DFT results

TiNi7 (P-6m2, hexagonal) was studied in PBEsol, where its bulk modulus equals 221 GPa.
Within PET-OMat-S (machine-learned potential), SrEu4Ag5 (P4/mmm) is found to have a bulk modulus of 34 GPa.
Cd4SSe2Te (R3m, rhombohedral) was studied in PET-MAD-S 1.6 (machine-learned potential), where its bulk modulus equals 63 GPa.
Within r2SCAN, AgIn4AlSe8 (P-42m, tetragonal) is found to have a bulk modulus of 30 GPa.
Within PBEsol, HgSe (R3m, rhombohedral) is found to have a bulk modulus of 51 GPa. Experimentally, HgSe (zinc blende, F-43m) has a bulk modulus of 51.6 GPa (high-pressure elastic constant measurement).
Within PET-OMat-S (machine-learned potential), Sc4Sb3Se (Pmm2) is found to have a bulk modulus of 63 GPa.
V3MoC4 (Imma, orthorhombic) was studied in MACE-MPA-0 (machine-learned potential), where its bulk modulus equals 345 GPa.
Within SevenNet-l3i5 (machine-learned potential), Co3Ni5Sn4 (P3m1, trigonal) is found to have a bulk modulus of 134 GPa.
Within SevenNet-l3i5 (machine-learned potential), CrV2MoN4 (P3m1, trigonal) (P3m1 order with 4% unlike pairs) is found to have a bulk modulus of 295 GPa.
Within PBEsol, alpha-Ta is found to have a bulk modulus of 209 GPa. Experimentally, Ta (Im-3m) has a bulk modulus of 200 GPa (298 K, isothermal).
Within PET-OMat-S (machine-learned potential), Sn2Si11C (Imm2, orthorhombic) is found to have a bulk modulus of 81 GPa.
Within SevenNet-l3i5 (machine-learned potential), NaRuO3 (R-3c) (remark: not the ground state) is found to have a bulk modulus of 146 GPa.
bct Sn (I4/mmm) was studied in AM05, where its bulk modulus equals 56 GPa. When it is measured, the bulk modulus is 56.65 GPa (body-centered tetragonal, high-pressure phase, extrapolated to zero pressure, diamond anvil XRD).
Within PBEsol, Nb3TiSi2Sn2 (P-6m2, hexagonal) is found to have a bulk modulus of 132 GPa.
Within EAM (force field), Co2PtPd (P4/mmm, tetragonal) is found to have a bulk modulus of 208 GPa.
Within PBEsol, Mg3ZnSTe3 (R3m) is found to have a bulk modulus of 43 GPa.
Within PBEsol, IrAg7 (Fm-3m, cubic) (on the lattice of IrPd7) is found to have a bulk modulus of 259 GPa.
Within PBEsol, Nb4W2PtCu (R-3m, rhombohedral) is found to have a bulk modulus of 227 GPa.
Within EAM (force field), TaPd12 (Im-3, cubic) is found to have a bulk modulus of 177 GPa.
Within LDA, Mn4Co3Pt (P4/mmm) is found to have a bulk modulus of 212 GPa.
Within PBEsol, Cd2RhAl3 (R-3m, rhombohedral) (at 10 GPa) is found to have a bulk modulus of 150 GPa.
In4C2SSe (I-4, tetragonal) was studied in r2SCAN, where its bulk modulus equals 84 GPa.
Ba5Hg (C2/m, monoclinic) was studied in PET-OMat-S (machine-learned potential), where its bulk modulus equals 10 GPa.
Within PBEsol, YSi3 (I4/mmm, tetragonal) is found to have a bulk modulus of 98 GPa.